DFT results

trigonal Se, -1.5% [11-20] uniaxial strain
functional: r2SCAN+D3(BJ)
remark: doubtful
harmonic average of the effective mass of holes over crystal directions: 0.380 m_e
measured: unstrained Se (trigonal, P3121): hole mass 1.4 m_e (density-of-states)

CuAl3 (R-3m), +1% biaxial strain in the (11-20) plane
functional: DFT (PBE)
remark: doubtful
out-of-plane strain normal to (11-20): -1.040 %

AgGaTe2 (Ama2, #40)
functional: DFT (PBEsol)
formation enthalpy: -0.2 eV atom⁻¹
measured: AgGaTe2 (I-42d): formation enthalpy -140.2 kJ/mol, or -0.3633 eV/atom

Li2CdSnGe2 (R3m)
functional: MACE-MPA-0 (machine-learned potential)
volume per atom: 22 A^3/atom

NbO6Pb2Sc (Amm2, #38)
functional: HSE06 hybrid DFT
computed lowest direct band-gap energy E_dir: 3.857 eV
measured: NbO6Pb2Sc (alloy, Pm-3m): band gap 3.2 eV (optical absorption edge)

EuPbTe2 (R-3m, #166)
functional: SevenNet-0 (machine-learned potential)
bulk modulus K: 33 GPa

tetragonal BaTiO3 (P4mm)
functional: DFT-LDA
volume per atom: 12 A^3/atom
measured: volume 12.86 Å³/atom (diffraction)

KPb2 (Fd-3m, #227)
functional: DFT (PBEsol)
formation enthalpy: -0.2 eV atom⁻¹

HfZr (R-3m)
functional: DFT (PBE)
volume per atom: 23 A^3/atom

WRuIr2O8 (Pmmm), -4.5% biaxial strain in the (001) plane
functional: LAK
density of states N(E) averaged over approximately EF ± 0.4 eV: 0.404 states/eV per atom

Hf3SSe5 (R3), +1% biaxial strain in the (0001) plane
functional: SCAN
harmonic average of the effective mass of holes over crystal directions: 0.606 m_e

AsB6N5 (Cm, #8), under 12 GPa
functional: DFT-LDA
computed energy gap: 0.3 eV

Na2NbO6Ta (Pmm2, #25)
functional: DFT (PBE)
remark: doubtful: it includes the strain energy of another functional's geometry
formation enthalpy: -2.6 eV atom⁻¹

Al2Au (I4/mcm), +0.75% biaxial strain in the (110) plane
functional: DFT (PBEsol)
density of states N(E) averaged over approximately EF ± 0.2 eV: 0.360 states/eV per atom
total energy per atom referenced to zero strain: 1.046 meV per atom
mean in-plane normal stress in the tension-positive convention: 0.953 GPa

C4GeSi3 (Cm, #8), +3% shear deformation between [001] and [010]
functional: DFT (PBE)
computed lowest direct band-gap energy E_dir: 2.693 eV

AsMnNa (P4/nmm, #129), (110) in-plane biaxial strain of +1.2%
functional: DFT (PBE)
largest atomic spin magnetic moment: 3.312 μ_B
measured: unstrained AsMnNa (tetragonal Cu2Sb-type, P4/nmm): ordered moment 4 μB (powder, for Mn, neutron diffraction)

Sb2SrZn2 (P-3m1, #164), under 6 GPa
functional: PET-MAD-S 1.6 (machine-learned potential)
volume per atom: 24 A^3/atom
measured: Sb2SrZn2 (P-3m1) at ambient pressure: volume 27.06 Å³/atom (diffraction)

Al2GaSb3 (Cc, #9)
functional: HSE06@PBE
computed lowest direct band-gap energy E_dir: 1.534 eV

CRu3Zr (Pm-3m, #221)
functional: optB86b-vdW
density of states N(E) averaged over approximately EF ± 0.2 eV: 0.308 states/eV per atom
isotropic shear modulus μ (Hill approximation): 164.9 GPa
Young's modulus (Voigt–Reuss–Hill average): 412.4 GPa
elastic stiffness coefficient c11: 542.6 GPa
elastic stiffness coefficient c12: 141.7 GPa
elastic stiffness coefficient c44: 144.7 GPa

Ge5Pb (C2/m, #12), +3% [100] uniaxial strain, lateral dimensions fixed
functional: DFT (PBEsol)
remark: doubtful
total energy per atom referenced to zero strain: 7.121 meV per atom

Mo3NbS8 (Pmm2, #25), +4.5% [001] uniaxial strain
functional: r2SCAN+D3(BJ)
d_max from Nb to its first coordination shell: 2.491 Å
mean transverse strain ε_trans: -0.786 %

Sb (Pm-3m)
functional: r2SCAN meta-GGA
unit-cell edge length a: 3.087 Å
crystal density: 6.873 g cm⁻³
nearest-neighbor distance averaged over all atoms: 3.087 Å
measured: a = 3.16 Å (diffraction); Sb (alpha (grey), rhombohedral, R-3m): density 6.68 g/cm³ (298 K)

Al6NbTa (C2/m, #12), under 8 GPa
functional: DFT (PBEsol)
volume per atom: 15 A^3/atom

CuO2Rb3 (P21/c, #14), +4.5% shear deformation between [100] and [010]
functional: DFT (PBEsol)
total energy per atom referenced to zero strain: 1.606 meV per atom
τ: 0.484 GPa